Computed values

NiCu₂(111) in Fm3̄m, no. 225, 9.5 Å thin film by vdW-DF-cx => vacuum work function 5.2 eV
Li in Fm3̄m, no. 225 by AM05 => mean density of states in a window of roughly ±0.4 eV centred on EF 0.496 states/eV per atom, direction-averaged Drude plasma frequency 6.579 eV, orientation-averaged ρλ product 9.533 10⁻¹⁶ Ω m² [observed: Li (Im-3m): plasma energy 6.4 eV (Drude fit to optical data)]
body-centered cubic Ba by LDA (VWN) => mean density of states in a window of roughly ±0.4 eV centred on EF 1.411 states/eV per atom
Nb2W2MoS10, sheet by DFT (r2SCAN) => vacuum work function 6.0 eV
TiAl in P6̄m2, no. 187 by BLYP => mean density of states in a window of roughly ±0.2 eV centred on EF 1.299 states/eV per atom, mean Fermi velocity ⟨vF⟩ 2.788 10⁵ m/s
Sr₂NCl in R3̄m, no. 166, Cu on the Sr site (Cu_Sr), 1 of 14 replaced by DFT-PBE => a 3.850 Å, cell length c 21.53 Å, mean dopant-site bond length (CN = 3) 2.110 Å, per-atom volume change ΔV/V0 -2.259 %
LaCuAl₃(100) in I4mm, no. 107, 4.3 Å thin film by DFT-PBEsol => avg. NN distance rNN 2.580 Å, film thickness measured between the outermost atomic centers 2.372 Å, shortest nearest-neighbor distance 2.409 Å
ordered Cd₀.₅Zn₀.₅Se₀.₅Te₀.₅(112̄0) in R3m, no. 160, 6.4 Å thin film by DFT (r2SCAN) => E_vac − E_VBM 5.7 eV
Hf6ZrN7 in C2/m by DFT-PBEsol => mean density of states in a window of roughly ±0.4 eV centred on EF 0.309 states/eV per atom
O3-NaCoO₂ by DFT-PBEsol => mean atomic volume 9 Å³ per atom
HfGeSi₄N₈ in Pm, no. 6, neutral Si vacancy (V_Si) (site 2 of 4), 42 atoms per supercell by DFT-PBE => total magnetization of the cell 3.942 μB, largest local spin magnetic moment μ_spin 0.770 μB
L11 PtPd(112̄0), 5.5 Å thin film by DFT-PBEsol => specific surface energy 2.2 J/m2